Simulation summary

Compound  Space group  System  Method  Remark  Result  experiment
cubic LaRh3B  Pm-3m  -  GGA-PBE  -  V/N 15.7 A^3/atom  volume 15.27 Å³/atom (diffraction)
orthorhombic KLaTi2O6  Amm2  -  SevenNet-l3i5 (machine-learned potential)  -  V/N 12.3 A^3/atom  -
Cu2ZnSnS3Se  P1  +3.6% uniaxial strain along [010]  PBE0  -  calculated min. direct gap 1.821 eV  -
ZnBC  P-6m2  -  GGA-PBE  -  V/N 10.8 A^3/atom  -
hexagonal Cu3Sn  P63/mmc  under uniaxial strain of -1.5% in the [1-100] direction  r²SCAN  -  lowest optical phonon frequency at Γ (imaginary shown as negative) 86.54 cm-1  -
Mg2ZrO4  Imma  -  GGA-PBEsol  -  a-axis length 6.047 Å; lattice constant b 6.306 Å; cell parameter along the c axis 8.652 Å; D_calc 4.103 g/cm^3; ⟨dNN⟩ 2.036 Å; d_min(O–first shell) 2.014 Å  -
K2AgVSe4  Fddd  -2% biaxial strain in the (001) plane  GGA-PBEsol  -  V/N 27.0 A^3/atom  unstrained K2AgVSe4 (Fddd): volume 28.67 Å³/atom (diffraction)
monoclinic GeC3O8  C2  -  CHGNet 0.3.0+D3(BJ) (machine-learned potential)  -  V/N 8.9 A^3/atom  -
SrBiSbO6  P312  -  GGA-PBEsol  -  a-axis length 5.445 Å; cell parameter along the c axis 5.357 Å; D_calc 6.209 g/cm^3; ⟨dNN⟩ 2.083 Å; d_min(Bi–first shell) 2.118 Å; longest Bi–neighbour distance in the first coordination sphere 2.118 Å  -
trigonal HgZnBiI  P3m1  -  PET-MAD-S 1.6+D3(BJ) (machine-learned potential)  -  V/N 34.9 A^3/atom  -
monoclinic ZrPtS4  P2/m  -  HSE06@PBE  -  calculated energy band gap 1.24 eV  -
orthorhombic ordered Ga0.75In0.25P0.75Sb0.25  Pmm2  -  DFT-LDA  -  V/N 22.7 A^3/atom  -
InGa3Se2S2  P3m1  -  MACE-MPA-0+D3(BJ) (machine-learned potential)  without LO-TO splitting  top zone-centre optical mode 311 cm-1  -
Au2In3Bi  R3m  -  GGA-PBEsol  -  density of states within about 0.2 eV of the Fermi energy 0.390 states/eV per atom  -
rhombohedral B3AlP2As2  R3m  -  GFN1-xTB (tight binding)  without LO-TO splitting  top zone-centre optical mode 731 cm-1  -
monoclinic TaTiO4  P21/c  -  vdW-DF-cx  -  density of states within about 0.4 eV of the Fermi energy 0.505 states/eV per atom; DOS spin polarization near EF 72.55 %; largest local magnetic moment (spin contribution) 0.723 Bohr magnetons  -
hexagonal SnP (tin monophosphide)  P63/mmc  wurtzite starting geometry  r²SCAN  -  mean carrier speed at the Fermi energy 6.768 10⁵ m/s  -
Hf3S5Se  P3m1  -  PBE+D3(BJ)  -  calculated energy band gap 0.44 eV  Hf3S5Se (alloy, P-3m1): band gap 1.73 eV (300 K, optical absorption edge)
VWO4  I-4m2  -  r²SCAN  -  density of states within about 0.2 eV of the Fermi energy 0.351 states/eV per atom  -
SnSiGe2  Cm  -1% uniaxial strain along [100]  DFT-LDA  -  strain energy 0.974 meV atom⁻¹; longitudinal stress in uniaxial tension (+) or compression (−) -1.246 GPa  -
orthorhombic Rb2SnO2  P212121  (001) in-plane biaxial strain of -0.5%  GGA-PBE  -  strain energy 0.198 meV atom⁻¹; ⟨σ∥⟩ (tension positive) -0.225 GPa  -
L12 VIr3  -  -  DFT-LDA  doubtful: it includes the strain energy of another functional's geometry  formation energy per atom -0.50 eV atom⁻¹  -
trigonal ordered Ga0.75Al0.25As  P3m1  -  PBE+D3+SOC  -  calculated energy band gap 0.61 eV  Ga0.75Al0.25As (alloy, F-43m): band gap 1.81 eV (film, 300 K, direct, reflectivity)
fcc Ir  Fm-3m  -  GGA-PBEsol  -  elastic constant C44 282.4 GPa  C44 256 GPa (single crystal, 300 K)